DFT results

At the r²SCAN level, Ru₂VO₆ (#136) shows a mean atomic volume of 10.2 Å^3/atom.

According to r²SCAN, Pt₄Zn₃Al (#139) has a mean atomic volume of 14.2 Å^3/atom.

According to r²SCAN, MnIn₂O₄ (#227) has a mean atomic volume of 13.2 Å^3/atom.

According to PBEsol, AcMg2Al2 (I4/mmm) has a mean atomic volume of 24.9 Å^3/atom.

According to r²SCAN, CoNiP₆ (#12) has a mean atomic volume of 14.5 Å^3/atom.

At the r²SCAN+U level, Cr₂P₂O₇ (#15) shows a mean atomic volume of 12.1 Å^3/atom.

At the HSE06 level, Hf₂SnO₆ (#60) shows a mean atomic volume of 12.1 Å^3/atom.

At the r²SCAN level, Re8CuAl5 (P4/mmm) shows a mean atomic volume of 14.0 Å^3/atom.

According to r²SCAN, NbNi₂Zn (#59) has a mean atomic volume of 12.9 Å^3/atom.

At the r²SCAN level, NaPd₃Se₄ (#223) shows a mean atomic volume of 21.0 Å^3/atom.

According to r²SCAN, CaAl₂O₄ (#160) has a mean atomic volume of 19.0 Å^3/atom. As measured, CaAl2O4 (P21/c) has a volume of 12.73 Å³/atom (diffraction).

According to r²SCAN, Nd₇Cu₈O₁₆ (#139) has a mean atomic volume of 13.2 Å^3/atom.

At the r²SCAN+rVV10 level, Rb₃LiAg₂Si₃Te₉ (#198) shows a mean atomic volume of 36.8 Å^3/atom.

At the r²SCAN level, CaTa₂CN₂ (#194) shows a mean atomic volume of 11.7 Å^3/atom.

According to HSE06, CrWO₄ (#113) has a mean atomic volume of 10.5 Å^3/atom.

At the HSE06+D3 level, BaMgCdAs₂ (#129) shows a mean atomic volume of 24.5 Å^3/atom.